Computed values

Within DFT (r2SCAN), sarcopside-type Ni3P2O8 (remark: doubtful) is found to have a m_h* (harmonic average over directions) of 8.322 m0.
Within DFT-PBEsol, SrFCl [P6_3/mmc] (on the lattice of SrFBr) is found to have a theoretical lowest direct bandgap of 5.230 eV.
In3GaSe3S [P3m1] (+2.25% biaxial strain in the (0001) plane) was studied in PBE+D3(BJ), where its unit cell dimension a equals 4.013 angstrom, its cell length c equals 16.20 angstrom, its ρ equals 5.020 g/cc, its average nearest-neighbour interatomic distance equals 2.607 angstrom, its minimum distance from Ga to its nearest neighbors equals 2.554 angstrom and its longest center-to-vertex distance in the Ga coordination polyhedron equals 2.637 angstrom.
CdHg4STe4 [Imm2] was studied in MACE-MPA-0+D3(BJ) (machine-learned potential), where its average volume per atom equals 33 A^3/atom.
Within PBEsol0, ordered In0.2Ga0.8P [I-4] is found to have a theoretical band gap E_g of 2.9 eV.
diamond cubic Si [Fd-3m] was studied in DFT (r2SCAN), where its VRH shear modulus G equals 69.36 GPa, its Young's modulus E in the Hill approximation equals 168.3 GPa, its elastic modulus C11 equals 169.2 GPa, its elastic modulus C12 equals 62.20 GPa and its elastic modulus C44 equals 82.51 GPa. As measured, Si (Fd-3m) has a shear modulus of 66.5 GPa, a Young's modulus of 165 GPa, a C11 of 165 GPa (cubic, single crystal, 298 K), a C12 of 63.93 GPa (diamond, 293 K) and a C44 of 80 GPa (cubic, single crystal, 298 K, adiabatic).
Within PET-MAD-S 1.6 (machine-learned potential), CsCl-type TlI (remark: doubtful: it includes the strain energy of another functional's geometry) is found to have a ΔH_f of -0.9 eV/atom. When TlI (Cmcm) is measured, the formation enthalpy is -30.18 kcal/mol (from solid iodine).
Within DFT-PBE, GdLaRu4Si4 [Cmmm] (+1% biaxial strain in the (010) plane) is found to have a mean density of states in a window of roughly ±0.2 eV centred on E_F of 0.518 states/eV per atom, a spin polarisation in the vicinity of the Fermi level of -4.37 % and a maximum atom-resolved spin moment of 6.965 Bohr magnetons.
GeBiSbTe4 [I-4m2] was studied in DFT-PBE, where its softest optical mode frequency at q = 0 (negative if unstable) equals -112.1 cm-1.
ZrTiO4 [C2/m] was studied in DFT-PBEsol, where its m_h* (harmonic average over directions) equals 2.622 m0.
Within LDA (VWN), HfZr2TiN4 [Pmm2] is found to have a mean density of states in a window of roughly ±0.2 eV centred on E_F of 0.286 states/eV per atom.
Ta2O4S [C2/m] (at 6 GPa) was studied in MACE-MPA-0 (machine-learned potential), where its average volume per atom equals 20 A^3/atom.
Within HSE06@PBE, MgCd2S3 [P6_3mc] is found to have a theoretical lowest direct bandgap of 2.567 eV.
ZrO2 [P42/nmc] was studied in DFT-PBE, where its m_e* equals 0.81 m0.
Within GW (G0W0@PBE), Bi2O2Se [I4/mmm] (+4.5% uniaxial strain along [001], other dimensions held) is found to have a theoretical lowest direct bandgap of 1.993 eV.
Within DFT-PBE, Al2S3 [R-3c] (+1% biaxial strain in the (0001) plane) is found to have a strain component in the direction normal to (0001) of -0.572 %.
Ba2Co2O5 [Ima2] was studied in DFT (r2SCAN), where its magnetic moment per atom equals 0.1 μB/atom.
Y2CoAgBi2 [R3m] was studied in MACE-MPA-0 (machine-learned potential), where its average volume per atom equals 25 A^3/atom.
rock salt KI was studied in SevenNet-0 (machine-learned potential), where its average volume per atom equals 47 A^3/atom. Experiment gives KI (Fm-3m) a volume of 44.09 Å³/atom (diffraction).
Within PET-MAD-S 1.6 (machine-learned potential), WC-type NbN (+2% uniaxial strain along [0001]) is found to have an E(ε) − E(0) of 8.054 meV atom⁻¹ and a σ_uniaxial (tensile > 0) of 12.13 GPa.
ZB InP (+2.4% uniaxial strain along [001]) was studied in DFT-PBEsol, where its ρ equals 4.728 g/cc, its average nearest-neighbour interatomic distance equals 2.553 angstrom, its minimum distance from P to its nearest neighbors equals 2.553 angstrom, its longest center-to-vertex distance in the P coordination polyhedron equals 2.553 angstrom and its average lateral strain equals -0.835 %. Experiment gives unstrained InP (F-43m) a density of 4.79 g/cm³ (300 K).
A sheet of BiAs3Se2Te4 was studied in DFT-PBE, where its average nearest-neighbour interatomic distance equals 2.833 angstrom, its thickness between the outermost atoms equals 6.891 angstrom, its unit cell dimension a equals 4.068 angstrom, its b-axis length equals 7.081 angstrom and its mean bond length between the As site and its 6 nearest neighbours equals 2.871 angstrom.
HfSiO4 [Imm2] was studied in TPSS, where its ΔH_f equals -3.1 eV/atom. In the lab, HfSiO4 (hafnon (zircon structure), I41/amd) shows a formation enthalpy of -2050.6 kJ/mol (298 K, drop solution calorimetry).
Within DFT-PBEsol, wurtzite BeO (remark: without LO-TO splitting) is found to have a top zone-centre optical mode of 871 cm-1. Measurements on it find a highest zone-centre phonon of 1097 cm⁻¹ (bromellite, Raman).